At the HSE06 level, 2H-MoS$_{2}$ shows a computed widest gap near the Fermi level of 1.413 eV and a computed gap between filled and empty levels of 1.413 eV.
According to HSE06@PBE, ordered Hf$_{0.5}$Zr$_{0.5}$O$_{2}$ [Pc] has a computed widest gap near the Fermi level of 5.702 eV and a computed gap between filled and empty levels of 5.702 eV.
According to MS2, tetragonal HfO$_{2}$ (100) (8.8 Å thick film) (remark: doubtful: it includes the strain energy of another functional's geometry) has a surface energy of 1.64 J/m2.
At the PET-OMat-S (machine-learned potential) level, InGa5AsSb5 [Cm] shows a longitudinal speed of sound in a polycrystal of 3.860 km/s, a transverse speed of sound in a polycrystal of 2.237 km/s and an elastic Debye temperature of 238.0 K.
At the PBE level, a neutral vacancy on the Al sublattice (site 2 of 2) in Sc$_{3}$InAl$_{2}$N$_{6}$ [P3m1] (48 atoms per supercell) (remark: doubtful: the moment doesn't fit the electron count, so bands are partly filled on this k-mesh) shows a computed widest gap near the Fermi level of 0.208 eV and a computed gap between filled and empty levels of 0.000 eV.
At the PBEsol level, MoSi2-type Hf$_{2}$Cu shows a density of states within about 0.4 eV of the Fermi level of 0.602 states/eV per atom.
At the LDA level, InGa$_{2}$Al$_{2}$P$_{5}$ [Imm2] shows a lowest optical phonon at the zone centre (negative if imaginary) of 64.67 cm⁻¹.
According to RPBE, PbTiO3 [I4/mcm] has a volume of 12.8 Å³/atom. Experiment gives PbTiO3 (P4mm) a volume of 12.62 Å³/atom (298 K, diffraction).
At the PBE+D3(BJ) level, a nanosheet of 1T-HfSe$_{2}$ [P$\bar{3}$m1] (N = 2 layers) shows an ionization energy of 5.44 eV.
According to PBEsol, LaGaSb$_{2}$ (110) [C222$_{1}$] (8.5 Å thick film) has a surface energy of 0.94 J/m2.
At the PBE level, the (11-20) surface of HfSiC2 [R3m] (6.6 Å film) shows an ionization energy of 3.79 eV.
At the PBEsol level, Nb$_{3}$CN$_{2}$ (100) [C2/m] (4.7 Å thick film) shows a mean distance to the nearest neighbour of 2.087 Å, a distance between the film's outermost nuclei of 3.181 Å and a shortest distance between two atoms of 2.079 Å.
According to PBEsol, rock-salt RbBr (001) (13.6 Å thick film) has an electron affinity of 1.61 eV.
At the PBE level, the (001) surface of AlTaO4 [C2/m] (12.4 Å film) shows a mean distance to the nearest neighbour of 1.879 Å, a distance between the film's outermost nuclei of 10.85 Å and a shortest distance between two atoms of 1.804 Å.
At the r2SCAN level, FeCoNi$_{2}$ (110) [Pmmm] (4.0 Å thick film) shows a work function of 5.03 eV.
At the LDA level, In$_{3}$Ga$_{2}$P$_{3}$As$_{2}$ (010) [Imm2] (4.0 Å thick film) shows an ionization energy of 5.29 eV.